DFT results

## AuC₄Cs₃ (I4̄m2)
HSE06 results
magnetic moment: 0.00 μB per atom

## Co3O2(BO3) (Pbam)
r²SCAN+rVV10 results
maximum on-site magnetic moment: 2.50 μB
μ_0M: 0.43 T
energetic preference for ferromagnetism over the lowest-lying alternative ordering: -28 meV per magnetic atom
observed: ordered moment 3.8 μB (for Co, the largest of four cobalt sites, at a low temperature, by neutron diffraction)

## Co₄MnPr (P6̄m2)
r²SCAN results
V/N: 14.9 Å3/atom

## cotunnite HfO₂, compare: structure
PBEsol results
volume V from the PBE functional revised for solids (PBEsol): 9.79 Å3/atom
energy of formation ΔE_f (GGA-PBEsol): -3.474 eV atom⁻¹
observed: HfO2 (P21/c): volume 11.53 Å³/atom (diffraction); HfO2 (phase not stated): formation enthalpy -1140 kJ/mol

## Eu2RhPd (Amm2)
PBE results
maximum on-site magnetic moment: 6.62 μB
μ_0M: 1.62 T
absolute value of the spin polarization at E_F: 81 %
energetic preference for ferromagnetism over the lowest-lying alternative ordering: 6 meV per magnetic atom

## Cl₆TaTl (C2/c)
PBE results
E_form: -1.36 eV atom⁻¹

## ilmenite-type LiO₃Ta
HSE06 results
theoretical bandgap energy: 6.10 eV
observed: LiO3Ta (R3c): band gap 4.6 eV

## FeMn₂O₆ (P4₂/mnm)
r²SCAN+U results
D_calc: 5.09 g/cc
ΔE vs. competing phases: 82 meV per atom

## Ba₂BeBiN (P2₁/m), no spin
r²SCAN+rVV10 results
E_form: -0.99 eV atom⁻¹

## B₂S₄Ti₃Zr₃ (P6̄m2)
r²SCAN results
D_calc: 5.08 g/cc
cohesion energy: 6.05 eV atom⁻¹
total density of states (TDOS) at E_F: 0.329 per eV per atom

## NiPdSnY (F4̄3m)
r²SCAN results
V/N: 18.1 Å3/atom

## F₆NaP (R3̄)
r²SCAN0 results
V/N: 12.7 Å3/atom
observed: F6NaP (Fm-3m): volume 13.79 Å³/atom (diffraction)